Calculations on Ga3Al3N5P (Pmm2) (-0.5% uniaxial strain along [010]) with LDA yield a DOS near E_F (about ±0.4 eV) of 0.043 states/eV per atom. Calculations on Ag2Zn5Al (I4/mmm) (started as I4mm) with r2SCAN yield a DOS near E_F (about ±0.2 eV) of 0.300 states/eV per atom and a relative energy vs. the I4/mmm polymorph of 0.00 meV per atom. With r2SCAN+D3(BJ), we obtain for Hf2SSe3 (P3m1) (-2% biaxial strain in the (0001) plane) a strain perpendicular to the (0001) plane of 0.860 %. Calculations on PbSnTe2 (P-1) (C2/m order) with PET-OMat-S (machine-learned potential) (remark: doubtful: it includes the strain energy of another functional's geometry) yield a relative energy vs. Amm2 ordering of -1.653 meV per atom. With r2SCAN+D3(BJ), we obtain for SbPOCl8 (Pnma) (at 0.5 GPa) (remark: without LO-TO splitting) a maximum zone-center phonon frequency (no LO-TO splitting) of 1151 cm⁻¹. Calculations on NaAu3MnTe4 (P-43m) (on the lattice of NaAu3TiTe4) with HSE06 yield an electron spin polarization in an energy window around E_F of 42.49 % and a maximum site-projected spin moment of 4.255 μB. With PBEsol, we obtain for CaCuO2 (Cmmm) (+1% uniaxial strain along [001]) a DOS near E_F (about ±0.2 eV) of 0.270 states/eV per atom, an E_strain of 0.652 meV per atom and a uniaxial normal stress (compression negative) of 1.823 GPa. With r2SCANh, we obtain for K4Pt2Te3Se (Cm) (+1.6% biaxial strain in the (100) plane, other dimensions held) a theoretical minimum direct energy gap of 1.968 eV. Calculations on Hf4Zr2InBi2 (Amm2) with HSE06 yield an E_form of -0.29 eV/atom. Calculations on MoP2 (C2/m) (-2.4% uniaxial strain along [001]) with OFR2 yield a theoretical E_g of 0.00 eV. Experimentally, unstrained MoP2 (orthorhombic Cmc21) has a band gap of 0 eV (metallic, no gap). Calculations on LiCu4S4 (P-3m1) with AM05 yield a cell volume per atom of 15.3 Å³ per atom. Calculations on Mo2Re2S5TeSe2 (Pm) (+1.5% uniaxial strain along [100]) with r2SCAN+D3(BJ) yield a maximum distance from Mo to its first-shell neighbors of 2.722 angstrom and a mean transverse normal strain of -0.267 %. With PBEsol, we obtain for MgPb2ZnS4 (I-4) (remark: doubtful: the cell's symmetry or starting geometry may have kept it from a lower structure) a cell parameter a of 6.282 angstrom, a c of 10.76 angstrom and a density of 4.946 g cm⁻³. With r2SCAN, we obtain for HP-clinoenstatite magnesium metasilicate an effective mass of electrons of 0.42 m0. With PBEsol, we obtain for Pb5SSe2Te2 (R3m) a theoretical E_g of 0.35 eV. With HSE06, we obtain for copper niobate (CuNb2O6) (P42/mnm) a cell volume per atom of 11.4 Å³ per atom. As measured, CuNb2O6 (Pbcn) has a volume of 11.26 Å³/atom (diffraction). With PBEsol, we obtain for Nb6WPd (I4/mmm) a bulk modulus B of 206 GPa. With r2SCAN, we obtain for Ba4Zn6TlCdSn8 (I-42m) a cell volume per atom of 26.9 Å³ per atom. With r2SCAN, we obtain for Ti2VSi3 (Amm2) a maximum distance from V to its first-shell neighbors of 2.831 angstrom. Calculations on Ag3TlZrS4 (P-43m) (+1% biaxial strain in the (001) plane) with PBEsol yield an effective mass of electrons of 0.60 m0. With r2SCAN, we obtain for h-tungsten trioxide (P6/mmm) (+1.12% shear strain between [1-100] and [0001]) an E_strain of 0.366 meV per atom and a σ_shear of 0.712 GPa. Calculations on K2SI3Br3 (Fmm2) (+2.4% biaxial strain in the (001) plane, other dimensions held) with PBEsol yield an effective mass of electrons of 0.25 m0. With PBEsol, we obtain for ordered NbSe0.5S0.5 (Cm) a cell volume per atom of 16.3 Å³ per atom. Calculations on HfPd2O6 (P-31m) with PBEsol yield an effective mass of electrons of 0.55 m0.